At the LDA level, TlIO3 (thallium(I) iodate) [R3m] (remark: without LO-TO splitting) shows a top zone-centre optical mode of 638 cm-1. At the SevenNet-l3i5 (machine-learned potential) level, TaW5 [Cmmm] (-3.6% uniaxial strain along [001], other dimensions held) (remark: without LO-TO splitting) shows a top zone-centre optical mode of 208 cm-1. At the PBEsol level, Ga4AlP3As2 [Imm2] (remark: without LO-TO splitting) shows a top zone-centre optical mode of 430 cm-1. According to HSE06, Sb2O2Se [I4/mmm] (remark: without LO-TO splitting) has a top zone-centre optical mode of 429 cm-1. According to r2SCAN, KVCl6 [R-3] (on the lattice of RbVCl6) (remark: without LO-TO splitting) has a top zone-centre optical mode of 345 cm-1. According to PBEsol, LaAuGa6 [P4/mmm] (at 5 GPa) (remark: without LO-TO splitting) has a top zone-centre optical mode of 279 cm-1. At the HSE06 level, IrGe2 [P6/mmm] (remark: without LO-TO splitting) shows a top zone-centre optical mode of 180 cm-1. According to PET-OMat-S (machine-learned potential), omega-Zr [P6/mmm] (remark: without LO-TO splitting) has a top zone-centre optical mode of 141 cm-1. According to rVV10, Hf2TiTe6 [P-3m1] (-2% biaxial strain in the (0001) plane) (remark: without LO-TO splitting) has a top zone-centre optical mode of 247 cm-1. At the PBEsol level, FeRhCoSi [F-43m] (+2% uniaxial strain along [001], other dimensions held) (remark: without LO-TO splitting) shows a top zone-centre optical mode of 279 cm-1. At the MACE-MPA-0 (machine-learned potential) level, MoWO5 [Amm2] (remark: without LO-TO splitting) shows a top zone-centre optical mode of 714 cm-1. At the EAM (force field) level, ordered Ta5Mo0.5W0.5 [C2/m] (+1.5% biaxial strain in the (001) plane, other dimensions held) (remark: without LO-TO splitting) shows a top zone-centre optical mode of 192 cm-1. At the PET-OMat-S (machine-learned potential) level, Zr3AuAl3Si2 [P-62m] (remark: without LO-TO splitting) shows a top zone-centre optical mode of 337 cm-1. At the rVV10 level, MgGeZn2O4 [Pmm2] (remark: without LO-TO splitting) shows a top zone-centre optical mode of 582 cm-1. According to PBEsol, GaAs (gallium arsenide) [P42/mnm] (+3.6% biaxial strain in the (001) plane, other dimensions held) (remark: without LO-TO splitting) has a top zone-centre optical mode of 258 cm-1. In the lab, unstrained GaAs (F-43m) shows a highest zone-centre phonon of 269.1 cm⁻¹ (polycrystal, 295 K, micro-Raman). At the r2SCAN level, ordered ScSi0.5Ge0.5 [Amm2] (+1.12% shear strain between [010] and [001]) (remark: without LO-TO splitting) shows a top zone-centre optical mode of 333 cm-1.